First-principles data

Q: What does a Pourbaix diagram (r2SCAN, with tabulated energies of ions and oxides) give for PdSe2 [Pa-3]?
A: The share of its atoms other than O and H that dissolve or leave as gas at pH 1 and 0.8 V is 67 %, the volume of the solids with oxygen that it turns into at pH 1 and 0.8 V, over its own is 0.4 and the driving force to decompose in water at pH 1 and 0.8 V is 0.21 eV per atom.

Q: What does a Pourbaix diagram (r2SCAN, with tabulated energies of ions and oxides) give for padmaite (BiPdSe)?
A: The share of its atoms other than O and H that dissolve or leave as gas at pH 1 and 0.8 V is 67 %, the volume of the solids with oxygen that it turns into at pH 1 and 0.8 V, over its own is 0.4 and the driving force to decompose in water at pH 1 and 0.8 V is 0.46 eV per atom.

Task: estimate the a Pourbaix diagram (r2SCAN, with tabulated energies of ions and oxides) result for Pt3Sb2Se2 [C2/m, no. 12].
Answer: share of its atoms other than O and H that dissolve or leave as gas at pH 1 and 0.8 V 29 %, volume of the solids with oxygen that it turns into at pH 1 and 0.8 V, over its own 0.5 and driving force to decompose in water at pH 1 and 0.8 V 0.55 eV per atom